DFT results

| Formula | Space group | System | Method | Result | measured |
|---|---|---|---|---|---|
| monoclinic Sc$_{5}$SbTe$_{5}$ | C2/m, #12 | (101) surface plane | r²SCAN | vacuum work function 3.82 eV | - |
| calcite-type VBO$_{3}$ | R$\bar{3}$c, #167 | ion: H, by: interstitial, directions: 3 | a search for hops corrected in HSE06 (with a learned potential, which alone relaxed some or all structures) | HSE06 hydrogen interstitial migration energy for three-dimensional diffusion 1.282 eV | - |
| rhombohedral BiFeO3 | R3c | - | r2SCAN+U+rVV10 | maximum magnetic moment on an individual atom 3.89 μB; saturation magnetization 0.00 T; magnetic energy difference ΔE = E$_{other}$ − E$_{FM}$ (lowest-energy other order) -218 meV per magnetic atom | ordered moment 4.11 μB (rhombohedrally distorted perovskite, single crystal, for Fe); BiFeO3 (R3c): saturation magnetisation 0.03213 T (298 K, weak ferromagnetism of thin film, fields up to 10 kOe, VSM) |
| rhombohedral MnNi$_{4}$Zn$_{3}$ intermetallic | R$\bar{3}$m, #166 | (11$\bar{2}$0) surface plane | r²SCAN | vacuum work function 4.70 eV | - |
| tetragonal Ti$_{4}$ON$_{4}$ | I4/m, #87 | (001) surface plane | r2SCAN+rVV10 | surface energy 1.56 J/m2 | - |
| triclinic scandium tungsten molybdenum oxide Sc$_{17}$WMo$_{3}$O$_{36}$ | P1, #1 | - | r²SCAN | formation energy -3.41 eV atom⁻¹ | - |
| monoclinic palladium thallium germanide Pd$_{7}$TlGe$_{2}$ | C2/m, #12 | - | r²SCAN | net magnetization 0.00 μB/atom | - |
| CoRu5Al6 | Cmmm | - | r²SCAN | computed electronic band gap 0.00 eV | - |